Q: What does r²SCAN give for hexagonal Ta2Ge (#189)?
A: The volume is 17 Å³/atom.

Q: What does r²SCAN+rVV10 give for NaMo2N3 (P63/mmc)?
A: The volume is 10 Å³/atom.

Task: estimate the r²SCAN result for monoclinic TmHO (#14).
Answer: volume 13 Å³/atom

Q: What does r²SCAN give for tetragonal CaZn10In (#141)?
A: The volume is 16 Å³/atom.

Q: What does vdW-DF-cx give for monoclinic HfSe2S (#11)?
A: The volume is 22 Å³/atom.

Task: estimate the r²SCAN+rVV10 result for trigonal SnGeSb2Te2 (#156).
Answer: volume 30 Å³/atom

Task: estimate the r²SCAN+rVV10 result for monoclinic LiAgSe2 (#14).
Answer: volume 21 Å³/atom

Task: estimate the r²SCAN result for hexagonal YGa2 (#191).
Answer: volume 21 Å³/atom
When it is measured, the volume is 21.05 Å³/atom (diffraction).

Task: estimate the HSE result for K7GeO4(PO4) (P21).
Answer: volume 19 Å³/atom

Task: estimate the vdW-DF-cx result for orthorhombic W2MoB3 (#63).
Answer: volume 10 Å³/atom

Task: estimate the r²SCAN+rVV10 result for As2S3 (P31).
Answer: volume 26 Å³/atom
In experiments on As2S3 (P21/c), the volume is 23.14 Å³/atom (diffraction).

Q: What does HSE give for HfTiO4 (Cmmm)?
A: The volume is 11 Å³/atom.

Q: What does r²SCAN give for tetragonal BeGeB2P4 (#82)?
A: The volume is 14 Å³/atom.

Q: What does HSE give for rutile hafnium oxide (#136)?
A: The volume is 13 Å³/atom.
In experiments on HfO2 (P21/c), the volume is 11.53 Å³/atom (diffraction).

Task: estimate the r²SCAN result for tetragonal Ca3Al2TiSn2O12 (#142).
Answer: volume 12 Å³/atom

Task: estimate the r²SCAN result for CdZnSbAs (P21/c).
Answer: volume 24 Å³/atom

Q: What does rev-vdW-DF2 give for orthorhombic ScAsS3 (#36)?
A: The volume is 21 Å³/atom.

Task: estimate the r²SCAN+rVV10 result for tetragonal MgZnSi2P4 (#82).
Answer: volume 20 Å³/atom

Q: What does r²SCAN give for orthorhombic V2Mn3Fe4Si3 (#44)?
A: The volume is 11 Å³/atom.

Task: estimate the r²SCAN+rVV10 result for monoclinic Tl2PdAs4Se6S2 (#12).
Answer: volume 27 Å³/atom

Q: What does r²SCANh give for orthorhombic In4S3 (#36)?
A: The volume is 26 Å³/atom.

Task: estimate the GGA-PBEsol result for hexagonal Ti5RhSb3 (#193).
Answer: volume 17 Å³/atom

Q: What does HSEsol give for rhombohedral NaMgScTeSe2 (#160)?
A: The volume is 25 Å³/atom.

Task: estimate the r²SCAN result for cubic Ra2Sn (#225).
Answer: volume 54 Å³/atom